Calculated properties

* W2Re3Co3B4 in Pm: DFT (r2SCAN) net spin moment 0.00 μ_B/atom
* monoclinic Mg4H(BH4)7 in Cm: DFT (r2SCAN) ρ 0.56 g/cc, energy above the convex hull of competing phases 5 meV per atom, atomisation energy per atom 3.20 eV atom⁻¹
* spinel Co2SiO4: r2SCAN+U largest local moment 2.62 Bohr magnetons, μ_0M 1.03 T, energy gain of the FM state over the most stable alternative spin configuration 5.2 meV per magnetic atom; vs observed: Co2SiO4 (olivine, Pnma): ordered moment = 3.37 μB (single crystal, for Co, 2.5 K, Co2 site (x,1/4,z), total moment, single-crystal neutron diffraction)
* monoclinic Na2Sr(OH)2S·6H2O in Cm: r2SCAN+rVV10 cell volume per atom 9.4 Å³ per atom
* hexagonal close-packed Tc: DFT (r2SCAN) ρ 11.45 g/cc, energy above the convex hull of competing phases 0 meV per atom, atomisation energy per atom 6.26 eV atom⁻¹, DOS at E_F 0.90 per eV per atom; vs observed: density = 11.5 g/cm³ (hex), cohesive energy = 6.85 eV per atom (hexagonal)
* orthorhombic NaAgCrO4 in Cmcm: r2SCAN+rVV10 theoretical E_g 1.47 eV
* dwornikite (NiSO4·H2O): DFT-PBE ΔE_f -1.11 eV atom⁻¹
* tetragonal Sm2Pt2Pb in P4/mbm: DFT-PBE ΔE_f -0.99 eV atom⁻¹
* triclinic Ba3Pb3V4O16 in P1: DFT (r2SCAN) net spin moment 0.00 μ_B/atom
* rhombohedral ordered W0.6Mo0.4Cl3 in R-3: r2SCAN+U+rVV10 cell volume per atom 24.1 Å³ per atom
* triclinic (SeS7)2(I2) in P-1: r2SCAN+D4 cell volume per atom 30.2 Å³ per atom
* rhombohedral CsSnF3 in R3m: HSE06+D3 cell volume per atom 22.4 Å³ per atom; vs observed: CsSnF3 (P21/c): volume = 22.72 Å³/atom (296 K, diffraction)